Calculated properties

formula & space group & case & functional & result & lab value \\
\hline
Cu2ZnSiS4 & Pmn21 & - & DFT-HSE06 & V/N 18.3 Å^3/atom & volume 18.26 Å³/atom (296 K, diffraction) \\
clinopyroxene magnesium metagermanate & - & - & r2SCAN+rVV10 & V/N 10.8 Å^3/atom & volume 10.88 Å³/atom (293 K, diffraction) \\
Ba$_{7}$Be$_{2}$O$_{6}$Te$_{3}$ & R$\bar{3}$m, No. 166 & gap: HSE06, wavelength: 589, thickness: 500 & an independent-particle absorption spectrum with spin-orbit coupling (r2SCAN, with HSE06's shift) & calculated optical absorption edge minus bandgap (with SOC) 0.18 eV; refractive index n at 589 nm (with SOC) 2.17; Δn (589 nm, with SOC) 0.030 & - \\
SrCaZr$_{2}$O$_{6}$ & Pmc2$_{1}$, No. 26 & - & DFT-r2SCAN & volumetric mass density 5.03 g/cm3; E$_{compound}$ − E$_{competing}$ phases 9 meV atom⁻¹; E$_{coh}$ 6.81 eV atom⁻¹ & - \\
TiNb$_{2}$Sn & P4$_{2}$/mmc, No. 131 & - & DFT-r2SCAN & volumetric mass density 7.92 g/cm3; E$_{compound}$ − E$_{competing}$ phases 44 meV atom⁻¹; E$_{coh}$ 5.45 eV atom⁻¹; DOS at E$_{F}$ 1.15 per eV per atom & - \\
RePtAl$_{2}$ & Fm$\bar{3}$m, No. 225 & - & DFT-PBEsol & formation energy -0.53 eV atom⁻¹ & - \\
SbAsF$_{6}$ & Pm, No. 6 & - & DFT-r2SCAN & magnetic moment 0.00 Bohr magnetons per atom & - \\
LuCBr & C2/m, No. 12 & - & r2SCAN+rVV10 & formation energy -1.23 eV atom⁻¹ & - \\
KNbS$_{2}$ & P6$_{3}$/mmc, No. 194 & carriers: electrons & PBEsol, with HSE06's band energies & best-axis electron mobility from a full-matrix-element calculation 110 cm² V⁻¹ s⁻¹; electron mobility perpendicular to the c axis in a tetragonal, trigonal or hexagonal crystal 110 cm² V⁻¹ s⁻¹; mobility of electrons along the unique axis c of a uniaxial crystal 12 cm² V⁻¹ s⁻¹; weighted electron mobility 210 cm² V⁻¹ s⁻¹; τ$_{m}$ (electrons) 22 fs; absolute value of the Seebeck coefficient S at n = 10¹⁸ cm⁻³ (n-type, same model) 540 μV K⁻¹ & - \\
ordered Hf$_{0.5}$Ti$_{1.5}$As & I4mm, No. 107 & - & DFT-PBEsol & electrical resistivity anisotropy ratio (max/min) 3.40; phonon contribution to the resistivity at T = 300 K along the best-conducting axis 15.27 μΩ-cm; square-wire resistivity ρ (w = 8 nm, T = 300 K) 29.7 μΩ-cm & - \\
Ca$_{2}$LaAlO$_{5}$ & P4mm, No. 99 & - & DFT-r2SCAN & volumetric mass density 4.73 g/cm3; E$_{compound}$ − E$_{competing}$ phases 58 meV atom⁻¹ & - \\
Ba$_{2}$CaB$_{6}$O$_{12}$ & R$\bar{3}$, No. 148 & - & DFT-HSE06 & optical dielectric constant 2.62; frequency of the lowest Γ-point optical mode 89 cm⁻¹; highest Γ-point phonon frequency including LO–TO splitting 1554 cm⁻¹ & - \\